Calculated properties

Formula & Symmetry & System & Method & Remark & Result & experiment \\
\hline
Sr₂CuO₂Br₂ & I4/mmm, #139 & - & DFT-PBE & - & a 3.989 Å; cell length c 19.661 Å & a = 3.991, c = 17.136 Å (diffraction) \\
alpha-Al2O3 & R-3c & - & rev-vdW-DF2 & - & V/N 8.7 A^3/atom & volume = 8.47 Å³/atom (diffraction) \\
CrB-type ZrPt & - & - & BLYP & - & V/N 20.3 A^3/atom & ZrPt (Pm-3m): volume = 18.13 Å³/atom (diffraction) \\
CaCuP₂O₇ & P2₁/c, #14 & - & PBE+D3 & of the electrons alone, at long wavelengths & real part of the refractive index 1.89; birefringence magnitude 0.198 & - \\
A15 Mo₃Ga & Pm3̄n, #223 & - & LAK & - & enthalpy of formation -0.18 eV per atom & formation enthalpy = -66.4 kJ/mol (powder, high-temperature direct synthesis calorimetry) \\
rhombohedral Bi₂Te₃ & R3̄m, #166 & - & rev-vdW-DF2 & - & enthalpy of formation -0.21 eV per atom & formation enthalpy = -17.9 kcal/mol (298 K, EMF) \\
inverse spinel MgFe₂O₄ & Imma, #74 & - & RPBE & - & a 5.990 Å; cell parameter along the b axis 6.050 Å; cell length c 8.447 Å & - \\
K₂EuSiSe₅ & P2₁/c, #14 & - & rev-vdW-DF2 & - & Eu spin moment 6.74 Bohr magnetons & - \\
Na3Li(SO4)2·6H2O & R3c & - & r2SCAN0 & - & calculated smallest direct gap 8.28 eV & - \\
sylvanite (AgAuTe₄) & - & - & rVV10 & without LO-TO splitting & top zone-centre optical mode 155 cm^-1 & highest zone-centre phonon = 158 cm⁻¹ (300 K, polarized Raman) \\
Heusler Co₂TiSn & Fm3̄m, #225 & - & HSEsol & - & Co spin moment 1.48 Bohr magnetons; Ti spin moment 0.50 Bohr magnetons & ordered moment = 1.03 μB (for Co, Moment per Co) \\
RbH₂PO₄ & I4̄2d, #122 & - & PBE+D3 & - & V/N 13.1 A^3/atom & RbH2PO4 (Fdd2): volume = 13.04 Å³/atom (diffraction) \\
NASICON-type RbTi₂(PO₄)₃ & - & - & BLYP & - & a 8.508 Å; cell length c 23.891 Å & a = 8.29, c = 23.53 Å (295 K, diffraction) \\
half-Heusler TiNiSb & - & - & BEEF-vdW & - & enthalpy of formation -0.43 eV per atom & - \\
tenorite (CuO) & - & - & HSE06+D3 & without LO-TO splitting & top zone-centre optical mode 682 cm^-1 & highest zone-centre phonon = 625 cm⁻¹ (monoclinic (tenorite), powder, 300 K, Raman spectroscopy) \\
KBH4 & P42/nmc & - & optB86b-vdW & - & calculated VBM–CBM gap 6.01 eV & - \\
D022 VAl3 & I4/mmm & - & B3LYP & - & net spin moment 0.00 μ_B/atom & - \\
monoclinic GaTe & C2/m & - & MS2 & - & a 18.179 Å; cell parameter along the b axis 4.074 Å; cell length c 10.763 Å; unit-cell angle β 107.53 deg & a = 17.404, b = 4.077, c = 10.456 Å (on the paper's own axes) \\
rock-salt NaBr & Fm3̄m, #225 & - & SCAN & - & effective isotropic shear modulus μ 14.9 GPa; Young's modulus (isotropic average) 36.5 GPa; isotropic Poisson's ratio 0.229; c11 49.1 GPa; c12 9.1 GPa; c13 9.1 GPa & shear modulus = 11.41 GPa (rock salt, 300 K, Hill average of single-crystal constants, ultrasonic pulse), Young's modulus = 30 GPa (polycrystal, 298 K), Poisson's ratio = 0.26 (cubic, polycrystal, 293 K), C11 = 38.7 GPa (rock-salt, single crystal, 293 K), C12 = 9.7 GPa (rock-salt, single crystal, 293 K) \\
Li2SO4·H2O & P21 & - & r2SCAN+D3 & - & V/N 9.9 A^3/atom & volume = 10.33 Å³/atom (diffraction) \\
Cs2Hg6S7 & P42nm & on the r2SCAN+rVV10 structure & LC-ωPBE & - & calculated smallest direct gap 6.15 eV & band gap = 1.63 eV (tetragonal) \\
Sr₂Bi₂O₅ & Pnma, #62 & - & r2SCANh & - & calculated VBM–CBM gap 3.28 eV & - \\
filled skutterudite PrFe₄P₁₂ & - & - & r2SCAN0 & - & a 7.754 Å & a = 7.815 Å (filled skutterudite) \\
cubic KTaO₃ & - & - & SCAN & - & v_L 7.49 km/s; transverse sound speed c_T 4.40 km/s; Debye temp. 620 K & Debye temperature = 594 K (cubic perovskite, from elastic constants) \\
Ni3Sn-type Mg₃Cd & - & - & vdW-DF3-opt2 & - & a 6.254 Å; cell length c 5.062 Å & a = 6.31, c = 5.08 Å (D0_19) \\
Ba2ZrS4 & I4/mmm & - & BEEF-vdW & - & calculated smallest direct gap 0.91 eV & - \\
TbMnO3 & Pnma & - & DFT-PBEsol & - & V/N 11.1 A^3/atom & volume = 11.43 Å³/atom (diffraction) \\
hemimorphite (Zn₄Si₂O₇(OH)₂·H₂O) & - & - & DFT (LDA) & - & V/N 11.0 A^3/atom & volume = 11.53 Å³/atom (diffraction) \\
orthorhombic GeS & - & - & BLYP & it relaxed far from the starting structure; of the electrons alone, at long wavelengths & real part of the refractive index 1.89; birefringence magnitude 0.830 & refractive index = 3.267 (at 589 nm) \\
cubanite (CuFe2S3) & Pnma & - & PBE0 & - & effective isotropic shear modulus μ 23.5 GPa; Young's modulus (isotropic average) 62.9 GPa; isotropic Poisson's ratio 0.338; c11 97.2 GPa; c12 41.6 GPa; c13 44.8 GPa & - \\
Ag₂MoI₄O₁₄ & C2/c, #15 & - & vdW-DF3-opt2 & - & enthalpy of formation -0.72 eV per atom & - \\
sursassite Mn₂Al₃Si₃O₁₁(OH)₃ & - & - & revPBE & in its own antiferromagnetic order & net spin moment 0.00 μ_B/atom & - \\